Q: What does GGA-PBEsol give for hexagonal EuIn$_{2}$As$_{2}$ [P6$_{3}$/mmc]?
A: The maximum local spin moment is 6.767 Bohr magnetons.

Q: What does r²SCAN give for tetragonal NiCu$_{2}$Zn [P4/mmm] (uniaxially strained by +3% along [001])?
A: The calculated energy band gap is 0.0 eV.

Task: estimate the DFT-LDA result for Cu3Se2 [P-421m] (+6.75% shear strain between [001] and [110]).
Answer: density of states N(E) averaged over approximately E$_{F}$ ± 0.2 eV 0.750 states/eV per atom

Task: estimate the GGA-PBEsol result for tetragonal TaMo [P4/nmm].
Answer: density of states N(E) averaged over approximately E$_{F}$ ± 0.2 eV 0.602 states/eV per atom and ⟨v$_{F}$⟩ 7.080 10⁵ m/s

Task: estimate the GGA-PBEsol result for monoclinic CdZn$_{2}$OTe$_{2}$ [Cm].
Answer: formation energy -0.6 eV per atom

Q: What does WC give for LaCu2In [Fm-3m] (-3% uniaxial strain along [111])?
A: The average volume per atom is 19 Å³/atom.
Experimentally, unstrained LaCu2In (Fm-3m) has a volume of 20.14 Å³/atom (diffraction).

Q: What does rSCAN give for ScCu2InO4 [C2/m] (+2% biaxial strain in the (010) plane)?
A: The calculated energy band gap is 1.3 eV.

Q: What does GGA-PBE give for tetragonal TiO$_{2}$ [P4$_{2}$/mnm] (in the SnO$_{2}$ lattice)?
A: The calculated energy band gap is 1.5 eV.
Experimentally, unstrained TiO2 (phase not stated) has a band gap of 3.0 eV (298 K).